{"formula": "intermetallic MgMnPt2", "sg": "Pmmm", "xc": "HSE12", "calculated energy gap [eV]": 0.0}
{"formula": "Bi1 Lu2 O6 Sb1", "sg": "R3", "xc": "DFT-HSE06", "calculated energy gap [eV]": 4.0}
{"formula": "Bi1 Ca2 O1 Sb1 Sr2", "sg": "I4mm", "xc": "DD-r2SCANH", "calculated energy gap [eV]": 1.8}
{"formula": "Cd4 O3 Se1", "sg": "P-43m", "xc": "DFT-HSE06", "calculated energy gap [eV]": 0.5}
{"formula": "KSc2NbO6 (potassium scandium niobium oxide)", "sg": "R3", "case": "using the KLu2NbO6 cell parameters", "xc": "OFR2", "calculated energy gap [eV]": 3.5}
{"formula": "Y2IrSi (yttrium iridium silicide)", "sg": "Amm2", "xc": "WC", "calculated energy gap [eV]": 0.0}
{"formula": "ZrV2N3 (zirconium vanadium nitride)", "sg": "P4/nmm", "case": "using the ZrTi2N3 cell parameters", "xc": "DFT-HSE06", "calculated energy gap [eV]": 0.0}
{"formula": "Rb3AuI2 (rubidium gold iodide)", "sg": "I4/mmm", "xc": "DFT-HSE06", "calculated energy gap [eV]": 3.5}
{"formula": "Ta6C5 (tantalum carbide)", "sg": "C2/m", "case": "under biaxial strain of +2% in the (001) plane", "xc": "DFT-HSE06", "calculated energy gap [eV]": 0.0}
{"formula": "rutile tin(IV) oxide", "sg": "P4_2/mnm", "xc": "WC", "calculated energy gap [eV]": 1.0, "measured": "band gap 3.8 eV (rutile, powder, UV-vis-NIR diffuse reflectance)"}
{"formula": "Cd3 S2 Se1", "sg": "P6_3mc", "xc": "vdW-DF-cx", "calculated energy gap [eV]": 0.7}
{"formula": "B20 cobalt monosilicide", "sg": "P2_13", "case": "uniaxial strain ε = +3% along [111]", "xc": "DFT-HSE06", "calculated energy gap [eV]": 0.0}
{"formula": "Sn5PbAs6 (tin lead arsenide)", "sg": "Cm", "case": "using the Sn5GeAs6 cell parameters", "xc": "HISS", "calculated energy gap [eV]": 0.4}
{"formula": "Cu2InSnSb2 (copper indium tin antimonide)", "sg": "R3m", "case": "using the Au2InSnSb2 cell parameters", "xc": "DFT-PBEsol", "calculated energy gap [eV]": 0.0}
{"formula": "As3 Hg1 Mg1 P1 Sn2", "sg": "P1", "xc": "PBEsol0+SOC", "calculated energy gap [eV]": 1.3}
{"formula": "C1 N1 V1 W1", "sg": "Amm2", "case": "using the NbWCN cell parameters", "xc": "PBEsol+DMFT", "calculated energy gap [eV]": 0.0}